First-principles data

| crystal | method | volume [Å³/atom] | expt. |
|---|---|---|---|
| hexagonal Ni<sub>3</sub>Sn | DFT (PBEsol) | 12.4 | volume = 12.89 Å³/atom (diffraction) |